DFT results

1. Ca₂SbN₃ in C2/m: r²SCAN net magnetic moment μ 0.00 Bohr magnetons per atom
2. Rb₂LiAlF₆ in Fm3̄m: r²SCAN incompressibility 51 GPa
3. YbPO₄ in Cmcm: the free ion's multiplets free-ion μ_eff of the f ion at 300 K 4.5 Bohr magnetons
4. Y2Co2Ni15 in P63/mmc: r²SCAN computed bandgap 0.00 eV
5. NiV₂O₆ in C2/c: r2SCAN+U average volume per atom 13.1 Å^3/atom [experiment: NiV2O6 (P-1): volume = 10.88 Å³/atom (diffraction)]
6. AgHgAsSe₃ in Cc: HSE computed bandgap 1.52 eV
7. Na₆(C₂)(CN₂)₂ in Fmmm: r²SCAN theoretical density 2.11 g/cm^3, cohesive energy Ec 4.37 eV per atom
8. Cs₃NiO₂(O₂)₂ in P1̄: r2SCAN+U average volume per atom 22.8 Å^3/atom
9. CsBaAl₂Si₂ in P3̄m1: r²SCAN theoretical density 3.47 g/cm^3, energy relative to competing phases 41 meV/atom, cohesive energy Ec 3.47 eV per atom, N(EF) 0.31 per eV per atom
10. Ta₃SI₆Br in P3m1: r2SCAN+rVV10 net magnetic moment μ 0.00 Bohr magnetons per atom
11. LaIr₂Si in Cmcm: r²SCAN theoretical density 12.06 g/cm^3, energy relative to competing phases -76 meV/atom, cohesive energy Ec 6.78 eV per atom, N(EF) 0.40 per eV per atom
12. NaMn₂O₄ in Cmcm: r2SCAN+U computed bandgap 0.00 eV
13. BaY₂F₈ in C2/m: HSE computed smallest valence-to-conduction band separation at the same k-point 9.60 eV, theoretical density 4.99 g/cm^3, energy relative to competing phases -12 meV/atom [experiment: density = 4.97 g/cm³ (monoclinic, single crystal)]
14. Na₃Mn₃BiP₂ in Pmmn: r2SCAN+rVV10 net magnetic moment μ 0.00 Bohr magnetons per atom
15. orthorhombic KMgCl₃: HSE computed bandgap 6.27 eV
16. Na₂Ni₅Co₂O₁₄ in P3̄: r2SCAN+rVV10 computed smallest valence-to-conduction band separation at the same k-point 0.73 eV